Simulation summary

DFT-HSE06 run on Mo₂N₃ (Cm), (010) surface, slab thickness = 8.5 Å finished: electron affinity χ = 4.07 eV
WC run on Cd₃HgMg₂S₆ (Cm), Bi-on-S substitution (BiS) (next to 3 Cd and 1 Mg), site fraction 1/18 (remark: doubtful: it includes the strain energy of another functional's geometry) finished: ΔE_sub = 3.23 eV
GW (G₀W₀@r²SCAN) run on alpha-nickel molybdate (C2/m), Mg-on-Ni substitution (MgNi) (site 1 of 2), site fraction 1/4 finished: computed maximum bandgap in the neighbourhood of the Fermi energy = 3.986 eV, computed highest occupied to lowest unoccupied eigenvalue gap = 3.986 eV; vs observed: undoped NiMoO4 (C2/m): band gap 2.2 eV
DFT-PBEsol run on MnNb₃S₆ (P6₃22), Cu-on-Mn substitution (CuMn), site fraction 1/4 finished: density of states within about 0.4 eV of the Fermi energy = 0.432 states/eV per atom, spin polarization P close to the Fermi level = 28.31 %, total magnetic moment per cell = 11.16 Bohr magnetons, largest on-site spin moment = 3.621 Bohr magnetons
vdW-DF-cx run on Se₁₀Sn₃Ta₂ (P1̄), neutral Se-site vacancy (VSe) (site 2 of 5), 30-atom supercell, elemental reference states (remark: doubtful: it includes the strain energy of another functional's geometry) finished: formation energy E_f = 2.26 eV
DFT-PBEsol run on Co2Cu2Al (I4/mmm), (001) surface, 7.1 Å film finished: electron work function = 4.58 eV
DFT-r2SCAN run on KZn4P3 (R-3m) finished: lattice constant a = 4.017 angstrom, lattice constant c = 34.22 angstrom; vs observed: a = 4.045, c = 34.184 Å (200 K, diffraction)
DFT-PBEsol run on NTiW (I4₁md), (110) surface, slab thickness = 7.4 Å finished: density of states within about 0.2 eV of the Fermi energy = 0.751 states/eV per atom
DFT-HSE06 run on Ag₉In₂Sr₃ (C2/m), Al-on-In substitution (AlIn), site fraction 1/4 finished: density of states within about 0.4 eV of the Fermi energy = 0.371 states/eV per atom
DFT-HSE06 run on AgAs₂CuSr₂ (P6̄m2), neutral As-site vacancy (VAs) (next to 3 Cu), 24-atom supercell, elemental reference states (remark: doubtful: it includes the strain energy of another functional's geometry) finished: formation energy E_f = 4.03 eV
DFT-PBEsol run on Ba₂La₂NiO₁₂Te₂ (R3̄), neutral native Ni interstitial (Niᵢ), supercell of 38 atoms finished: total magnetic moment per cell = 4 Bohr magnetons, largest on-site spin moment = 1.275 Bohr magnetons
DFT-r2SCAN run on AgSc₆Zr₂, (101̄0)-oriented slab, thickness: approx. 15 Å, indexing: ordered cell finished: electron work function = 3.65 eV
DFT-r2SCAN run on PSb₃Te₄Y₈ (R3̄m), neutral Te-site vacancy (VTe) (site 1 of 2), 32-atom supercell, elemental reference states finished: formation energy E_f = 4.16 eV
DFT-r2SCAN run on KCaAs (P4/nmm), (100) surface, 7.6 Å film finished: computed energy gap = 1.10 eV
DFT-r2SCAN run on NiRh₃Ru₄ (P6̄m2), (112̄0) surface, slab thickness = 4.0 Å finished: net magnetic moment μ = 0.70 Bohr magnetons per atom
DFT (LDA) run on Cr₅KSe₈ (C2/m), neutral native Se interstitial (Seᵢ), 28-atom supercell, elemental reference states (remark: doubtful: it includes the strain energy of another functional's geometry) finished: formation energy E_f = 1.06 eV